DFT results

compound	symmetry	case	functional	remark	computed minimum vertical band gap [eV]	measured
Al3 N2 P1(1 1 0)	Cmc21, no. 36	10.1 Å film	DFT (PBE)	-	2.500	-
MoO2	Fd-3m	(001) surface, 8.1 Å film	r2SCAN+rVV10	-	0.253	-
GeBi2Te4	R3m	sheet, 1 layer	hybrid DFT (HSE06)	-	0.892	bulk GeBi2Te4 (alloy, R-3m): band gap = 0.18 eV (10 K, photon-energy-dependent ARPES)
InGaPSb	R3m	(11-20) surface, 8.6 Å film	DFT (PBEsol)	-	0.929	-
ordered WSe1.5S0.5	Cm, no. 8	nanosheet, 2 layers	vdW-DF	-	1.430	-
Ge1 O4 Zr1(1 0 0)	I-4m2, no. 119	5.8 Å film	HSE06@PBE	-	4.290	-
ordered PbTe0.5S0.5	R-3m, no. 166	-	optB88-vdW	-	0.607	-
Al1 Ga1 In1 P3(0 1 0)	Cm, no. 8	4.0 Å film	HSE06@PBE	-	2.881	-
ordered Sn0.5Ge0.5SSe	Pm, no. 6	nanosheet, 2 layers	PBE+D3(BJ)	-	0.346	-
Hf1 S8 Sn3	P-3m1, no. 164	nanosheet, 2 layers	rev-vdW-DF2	-	0.929	-
Al2 As1 Ga1 P2(11-20)	P3m1, no. 156	7.9 Å film	PBE0@PBE	-	2.854	-
Al5InN6	C2/m	-	PBE0@PBE	-	5.389	-
P1 Sn1(11-20)	P-3m1, no. 164	4.2 Å film	BLYP	doubtful: the gap is so narrow that the bands may be crossed or inverted	0.123	-
LaTaO4	C2/c	(010) surface, 17.1 Å film	PBE0@PBE	-	6.476	-
t-ZrO2	-	-	hybrid DFT (HSE06)	-	5.814	ZrO2 (tetragonal, P42/nmc): smallest direct gap = 5.87 eV (film, nanostructure, 5 nm layers in Al2O3 nanolaminate, Al2O3 absorption subtracted, optical transmission and reflection)
Se1 Te1 W1	P-3m1, no. 164	-	GLLB-SC	-	0.785	-